B1WC gives ZnHfO3 [R-3] a computed VBM–CBM gap of 5.43 eV.

PBEsol gives CaZn7O8 [P3m1] a bulk elastic modulus of 133 GPa.

PET-OMat-S+D3(BJ) (machine-learned potential) predicts that Ag1 Cu1 In2 Te4 [No. 82] (at p = 4 GPa) (remark: without LO-TO splitting) has a maximum zone-center phonon frequency (no LO-TO splitting) of 202 cm-1.

r²SCAN gives Be4Te3O [Amm2] (remark: doubtful: the cell and its end members may not have kept one structure) a mixing enthalpy with respect to P42/mnm BeO and P42/mnm BeTe of 426.3 meV atom⁻¹.

LDA predicts that B6 Hf2 Y1 [No. 191] has a computed VBM–CBM gap of 0.00 eV.

PBEsol+D3(BJ) gives Mg3 O4 Zn1 [No. 187] (+1.5% biaxial (0001) strain at constant perpendicular cell length) a computed VBM–CBM gap of 2.24 eV.

Experiment gives In0.5Ga0.5N (alloy, wurtzite, P63mc) a band gap of 1.75 eV (film, 295 K, optical absorption). SCAN0 predicts that InGaN2 [P-4m2] (+2% biaxial strain in the (100) plane, other dimensions held) has a computed VBM–CBM gap of 1.94 eV.

WC gives Cd1 Mg1 P4 Si2 [No. 82] (under biaxial strain of -2.4% in the (001) plane) a computed smallest direct gap of 1.601 eV.